First-principles data

crystal & symmetry & system & functional & remark & result & expt. \\
\hline
AgCuAl & F-43m, #216 & - & DFT (LDA) & - & frequency of the lowest Γ-point optical mode (negative values denote imaginary frequencies) 182.8 cm-1 & - \\
PbFCl-type PbFI & - & - & PET-OMAD-S (machine-learned potential) & - & frequency of the lowest Γ-point optical mode (negative values denote imaginary frequencies) 38.19 cm-1 & - \\
TiIrNiAl & P4mm, #99 & - & WC & - & average DOS within approximately ±0.2 eV of the Fermi level 0.819 states/eV per atom; mean magnitude of the group velocity on the Fermi surface 3.392 10⁵ m/s & - \\
AlB2-type hafnium diboride & P6/mmm, #191 & - & DFT-PBEsol & without LO-TO splitting & highest phonon wavenumber at q = 0 (without LO–TO splitting) 824 cm-1 & - \\
marcasite-type ruthenium diarsenide & - & - & DFT-PBEsol & - & a-axis length 5.432 angstrom; lattice constant b 6.171 angstrom; lattice constant c 2.966 angstrom; density ρ 8.381 g/cc; mean nearest-neighbor separation 2.435 angstrom; shortest bond length from Ru to its first coordination sphere 2.435 angstrom & a = 5.428, b = 6.183, c = 2.969 Å (diffraction, on the paper's own axes), density = 8.25 g/cm³ (marcasite, from X-ray cell) \\
sphalerite zinc(II) selenide & - & - & DFT-PBEsol & - & average κ_L at 300 K 20.29 W m⁻¹ K⁻¹; average lattice thermal conductivity of the isotopically pure crystal at 300 K 21.36 W m⁻¹ K⁻¹ & thermal conductivity = 19 W/(m K) (sphalerite) \\
diamond-cubic Ge & Fd-3m & - & PBEsol on HSE06 bands + SOC & - & isotropic average of the electron mobility at T = 300 K 3272 cm2/V·s; average electron mobility in the strained plane at 300 K 3272 cm2/V·s; μ_e,⊥(300 K) along the strain-plane normal 3272 cm2/V·s; hole mobility μ_h at 300 K (averaged over directions) 1832 cm2/V·s; average hole mobility in the strained plane at 300 K 1832 cm2/V·s; mobility of holes along the normal to the strained plane at T = 300 K 1832 cm2/V·s & electron mobility = 3900 cm²/(V s) (295 K), hole mobility = 1900 cm²/(V s) (295 K) \\
rock-salt scandium monosulphide & - & +3% biaxial strain in the (111) plane, other dimensions held & DFT-PBEsol & doubtful & bulk resistivity at room temperature 45.8 μΩ·cm & unstrained ScS (Fm-3m): resistivity = 20 μΩ cm (300 K) \\
rock-salt yttrium monosulphide & - & +1.6% biaxial strain in the (001) plane, other dimensions held & DFT-PBEsol & - & average DOS within approximately ±0.2 eV of the Fermi level 0.452 states/eV per atom; mean magnitude of the group velocity on the Fermi surface 8.719 10⁵ m/s; ħω_p (directional average) 6.770 eV; in-plane Drude plasma frequency 6.724 eV; Drude plasma frequency for light polarized along c 6.860 eV; direction-averaged ρλ 9.996 10⁻¹⁶ Ω m² & - \\
zinc-blende aluminium arsenide & - & -3.6% uniaxial strain along [110] & DFT-PBEsol & - & calculated smallest direct gap 1.721 eV & unstrained AlAs (cubic, F-43m): smallest direct gap = 2.95 eV \\
wurtzite mercuric sulfide & P63mc, #186 & - & DFT-PBEsol & - & density ρ 7.564 g/cc; mean nearest-neighbor separation 2.547 angstrom; a-axis length 4.167 angstrom; lattice constant c 6.795 angstrom; mean Hg-site bond distance (CN = 4) 2.550 angstrom & HgS (α (red), P3121): density = 8.17 g/cm³ \\
cubic BAs & F-43m & +2.25% biaxial strain in the (001) plane & GW (G0W0 from PBEsol) & - & calculated smallest direct gap 3.715 eV & unstrained BAs (F-43m): smallest direct gap = 4.12 eV (298 K, ellipsometry) \\
L10 AuCu & P4/mmm & +1.5% biaxial strain in the (001) plane, other dimensions held & DFT-PBEsol & - & basal-plane ρλ 7.599 10⁻¹⁶ Ω m²; ρ × λ parallel to the c axis 8.889 10⁻¹⁶ Ω m²; strain energy 6.779 meV atom⁻¹; mean in-plane stress σ_∥ (positive = tensile) 4.908 GPa & - \\
L12 TiPd3 & - & +0.8% uniaxial strain along [001] & MEAM (force field) & - & V/N 14.9 Å³ per atom & unstrained TiPd3 (Pm-3m): volume = 13.94 Å³/atom (diffraction) \\
TiP-type zirconium monoarsenide & - & at 8 GPa & DFT-PBEsol & - & V/N 18.8 Å³ per atom & ZrAs (P63/mmc) at ambient pressure: volume = 20.16 Å³/atom (diffraction) \\
beta-sodium azide & - & - & PET-OMAD-S (machine-learned potential) & - & V/N 14.7 Å³ per atom & - \\
clausthalite (lead(II) selenide) & - & at 2 GPa & DFT-PBE & - & Poisson's ratio (Voigt–Reuss–Hill average) 0.274; longitudinal sound velocity v_l (polycrystalline) 3.398 km s⁻¹; isotropic aggregate V_S 1.896 km s⁻¹; Debye characteristic temperature from elastic data 205.0 K & PbSe (Fm-3m) at ambient pressure: Poisson's ratio = 0.29 (300 K, ultrasonic pulse-echo), longitudinal speed of sound = 3.2 km/s (300 K, ultrasonic pulse-echo); PbSe (NaCl type, Fm-3m) at ambient pressure: transverse speed of sound = 1760 m/s; PbSe (rock salt, Fm-3m) at ambient pressure: Debye temperature = 153 K (ceramic, calorimetric, low-temperature heat capacity) \\
AlCoCu2 & P4mm, #99 & - & DFT (LDA) & - & calculated E_gap 0.00 eV & - \\
CaCrSe4 & I41/amd & - & DFT-PBEsol & - & density ρ 4.173 g/cc; mean nearest-neighbor separation 2.319 angstrom; a-axis length 9.405 angstrom; lattice constant c 7.340 angstrom; average distance from the Se site to its first coordination shell 2.189 angstrom & - \\
D022 vanadium trialuminide & - & +1% biaxial strain in the (001) plane & PW91 & doubtful & average DOS within approximately ±0.2 eV of the Fermi level 0.212 states/eV per atom & - \\
ordered Sc0.5Al0.5N & P4/mmm, #123 & - & GLLB-SC & - & electron effective mass m* 0.35 m_e & - \\
Zn2STe & P3m1 & at 0.5 GPa & DFT-PBEsol & - & a-axis length 4.026 angstrom; lattice constant c 6.630 angstrom; density ρ 5.181 g/cc; mean nearest-neighbor separation 2.396 angstrom; shortest bond length from S to its first coordination sphere 2.308 angstrom; longest S–neighbour distance in the first coordination sphere 2.412 angstrom & - \\
LuHgSn & F-43m, #216 & - & PET-OMAD-S (machine-learned potential) & - & longitudinal sound velocity v_l (polycrystalline) 2.589 km s⁻¹; isotropic aggregate V_S 0.701 km s⁻¹; Debye characteristic temperature from elastic data 80.39 K & - \\
BeZnS2 & P3m1, #156 & - & DFT-PBEsol & - & K_0 85 GPa & - \\
YGa2 & P6/mmm, #191 & - & r2SCAN+SOC & - & average DOS within approximately ±0.2 eV of the Fermi level 0.364 states/eV per atom; mean magnitude of the group velocity on the Fermi surface 6.934 10⁵ m/s; ħω_p (directional average) 4.888 eV; in-plane Drude plasma frequency 5.147 eV; Drude plasma frequency for light polarized along c 4.324 eV; direction-averaged ρλ 15.16 10⁻¹⁶ Ω m² & - \\
B2NP & P-4m2, #115 & -1% uniaxial strain along [001] & DFT (LDA) & - & strain energy 1.238 meV atom⁻¹; uniaxial normal stress (compression negative) -4.653 GPa & - \\
cubic potassium tantalum oxide & - & - & CHGNet 0.3.0 (machine-learned potential) & - & V/N 13.1 Å³ per atom & volume = 12.69 Å³/atom (298 K, diffraction) \\
tantalum mononitride & P-62m, #189 & - & DFT (LDA) & - & V/N 11.0 Å³ per atom & volume = 11.34 Å³/atom (diffraction) \\
fluorite-type lanthanum dihydride & Fm-3m, #225 & - & DFT-PBEsol & - & bulk resistivity at room temperature 16.3 μΩ·cm & resistivity = 30 μΩ cm (295 K) \\
zinc-blende BeSe & F-43m & - & DFT-PBEsol & - & Hill-averaged shear modulus G_H 54.17 GPa; polycrystalline Young's modulus (Hill) 132.8 GPa; elastic stiffness constant C11 132.5 GPa; elastic stiffness constant C12 54.80 GPa; elastic stiffness constant C44 67.70 GPa & - \\
rock-salt caesium fluoride & - & -3% biaxial strain in the (001) plane, other dimensions held & DFT (r2SCAN) & doubtful & strain energy 12.93 meV atom⁻¹ & - \\
V2TlS2 & I4/mmm, #139 & - & DFT-PBEsol & - & V/N 18.3 Å³ per atom & - \\